Simulation summary

| Crystal | Symmetry | System | Theory | Result | experimental value |
|---|---|---|---|---|---|
| NbHfC2 | P-3m1 | on the lattice of TaNbC2 | DFT (r2SCAN) | near-Fermi-level density of states (DOS, window half-width ≈ 0.2 eV) 0.292 states/eV per atom; mean Fermi velocity ⟨v_F⟩ 5.851 10⁵ m/s | - |
| Ti2CS | P6_3/mmc | - | DFT (PBEsol) | cell length a 3.166 Å; length of lattice vector c 11.14 Å; density 4.801 g cm⁻³; average distance from each atom to its closest neighbor 2.224 Å | a = 3.21, c = 11.22 Å (MAX phase), density 4.644 g/cm³ (Ti4C2S2 type, hexagonal, 298 K, theoretical density from lattice constants) |
| Al2GaPAs2 | P3m1 | - | DFT (PBEsol) | hole effective mass m_h* harmonically averaged over directions 0.197 mₑ | - |
| TiP-type ZrAs | - | +1% biaxial strain in the (0001) plane | WC | calculated electronic band gap 0.00 eV | unstrained ZrAs (P63/mmc): band gap 0 eV (metallic, no gap) |